DFT results

compound, space group, system, method, remark, result, observed
tetragonal Pb2 Sn1 Sr1 Te4, P4/mmm, shear strain of +2.25% between the [110] and [001] directions, PET-OMat-S (machine-learned potential), -, strain-induced change in total energy 0.562 meV atom⁻¹; σ_shear 0.227 GPa, -
tetragonal Br5 Ni1 Rb2, I4mm, -, DFT (LDA), -, maximum spin magnetic moment on a single atom 0.620 μ_B, -
Ca2Au2Cu3, C2/m, -, PET-MAD-S 1.6 (machine-learned potential), without LO-TO splitting, highest phonon wavenumber at q = 0 (without LO–TO splitting) 213 1/cm, -
rhombohedral Au1 O2 Sc1, R-3m, -, DFT-r2SCAN, -, electron effective mass m* 0.63 m_0, -
rhombohedral Al1 Co8 Nb2 Ta1, R3m, "collinear AFM, moments changing sign from one (11-20) plane to the next", DFT-PBEsol, -, DOS within ~0.4 eV of EF 1.333 states/eV per atom; degree of spin polarisation around EF -0.66 %; energy difference ΔE relative to the calculation started from ferromagnetic (FM) order 0.66 meV per Co atom, -
monoclinic VTe2, -, -, r2SCAN+D3(BJ), -, a-axis lattice constant 14.30 Å; cell length b 3.581 Å; cell length c 9.125 Å; mass density 6.982 g/cm³; mean nearest-neighbor separation 2.617 Å; lattice angle β of the conventional cell 110.7 °, -
monoclinic In6 S7, P2_1/m, uniaxially strained by +1.6% along [010], DFT-HSE06, -, calculated band gap Eg 0.8 eV, "unstrained In6 S7 (P21/m): band gap = 0.64 eV (single crystal, electrical conductivity and Hall coefficient against temperature)"
tetragonal C1 Si1, P-4m2, "(001) biaxial strain, ε = -0.5%", GFN1-xTB (tight binding), -, DOS within ~0.2 eV of EF 0.343 states/eV per atom; strain-induced change in total energy 0.181 meV atom⁻¹; mean biaxial stress (tension positive) -0.834 GPa, -
CuBS2, I-42d, -, DFT-HSE06, -, cell volume per atom 14 Å³/atom, -
monoclinic F1 P1 S3, Pc, "(100) biaxial strain, ε = +1.2%", HSE06+D3, -, a-axis lattice constant 5.963 Å; cell length b 6.598 Å; cell length c 7.183 Å; mass density 1.992 g/cm³; mean nearest-neighbor separation 1.816 Å; shortest S–neighbor distance in the first coordination shell 1.888 Å, -
C15 ZrCo2, -, "(001) in-plane biaxial strain of +1.5%, no out-of-plane cell relaxation", HSE12, -, calculated band gap Eg 0.0 eV, -
tetragonal Ge1 Hf2, I4/mcm, uniaxially strained by +1.5% along [110], MACE-MPA-0 (machine-learned potential), -, strain-induced change in total energy 2.772 meV atom⁻¹; applied uniaxial stress (σ > 0 for tension) 3.052 GPa, -
monoclinic H2 O5 V2, C2/m, "(001) biaxial strain, ε = +2.4%", DFT-HSE06, -, calculated band gap Eg 2.2 eV, "H2 O5 V2 (C2/m): optical gap = 1.2 eV (nanostructure, absorption onset from reflectance)"
cubic Co1 Hf1 Mn1 Rh1, F-43m, -, WC, -, DOS within ~0.2 eV of EF 0.490 states/eV per atom; ⟨vF⟩ 3.293 10⁵ m/s; degree of spin polarisation around EF 29.48 %; maximum spin magnetic moment on a single atom 3.599 μ_B, -
CdZn5Se2Te4, P3m1, -, DFT-r2SCAN, -, mass density 5.548 g/cm³; mean nearest-neighbor separation 2.577 Å; a-axis lattice constant 4.258 Å; cell length c 21.11 Å; average Cd-site bond length (4 nearest neighbors) 2.772 Å, -
trigonal Ni1 Rh1 Ru4, P3m1, under 2.5 GPa pressure, DFT-HSE06, -, DOS within ~0.2 eV of EF 0.703 states/eV per atom, -
tetragonal Al1 V2, I4/mmm, -, rev-vdW-DF2, -, DOS within ~0.2 eV of EF 0.923 states/eV per atom; ⟨vF⟩ 2.772 10⁵ m/s, -
monoclinic Bi2 Fe1 O6 Ru1, Cm, -, DFT-r2SCAN, -, formation energy from the elements -1.2 eV per atom, -
MgScCuZn, F-43m, -, DFT-HSE06, -, DOS within ~0.4 eV of EF 0.399 states/eV per atom, -
Ru5Al2In, Cmmm, -, MGGAC, -, DOS within ~0.2 eV of EF 0.529 states/eV per atom; degree of spin polarisation around EF -4.58 %; maximum spin magnetic moment on a single atom 1.660 μ_B, -
tetragonal Sb1 Si1 Te2 Ti2, P-4m2, at the lattice parameters of Ti2SiAsTe2, optB88-vdW, -, DOS within ~0.2 eV of EF 0.468 states/eV per atom, -
monoclinic C7H8N4Te, P2_1, -, HISS, "doubtful: the k-points may have missed a band edge, or a crossing of bands", electron effective mass m* 4.95 m_0, -
hexagonal Ga2 O3, P6_3/mmc, -, DFT-PBEsol, -, calculated band gap Eg 2.1 eV, "Ga2 O3 (β): band gap = 4.6 eV (bulk sample, REELS)"
Ba2SrPbS4, P2/m, -, DFT-r2SCAN, -, mass density 4.821 g/cm³; mean nearest-neighbor separation 3.079 Å; a-axis lattice constant 7.600 Å; cell length b 4.399 Å; cell length c 7.624 Å; lattice angle β of the conventional cell 109.5 °, -
orthorhombic Co3 O5 Sr2, Cmmm, -, PBEsol+DMFT, -, max. long-lived d moment (PM state) 2.841 μ_B; max. d-shell μ_inst 2.886 μ_B, -
Ba2TlPCl2, P-6m2, +1.5% biaxial strain in the (0001) plane, DFT (LDA), -, electron effective mass m* 0.30 m_0, -
orthorhombic Co2 La2 Mg1, Cmmm, "collinear AFM, moments changing sign from one (001) plane to the next", DFT-PBEsol, -, cell volume per atom 23 Å³/atom, -
triclinic Al5 As1 Ga1 P5, P1, -, DFT-HSE06, -, a-axis lattice constant 5.507 Å; cell length b 6.745 Å; cell length c 7.790 Å; mass density 2.878 g/cm³; mean nearest-neighbor separation 2.376 Å, -
trigonal Al3 In9 O2, P-3m1, -, DFT-r2SCAN, -, DOS within ~0.4 eV of EF 0.360 states/eV per atom, -
Fe5Co4Pt, P4/mmm, -, DFT (LDA), -, magnetization M 2.1 μ_B/atom, -
trigonal S1 Se4 Sn6 Te1, P3m1, -, DFT-r2SCAN, -, mass density 5.856 g/cm³; mean nearest-neighbor separation 2.900 Å; a-axis lattice constant 4.260 Å; mean first-shell distance ⟨R⟩ for the Sn site 3.026 Å, -
orthorhombic Ca3 N1 P2 Y1, Immm, -, QSGW, -, calculated band gap Eg 1.9 eV, -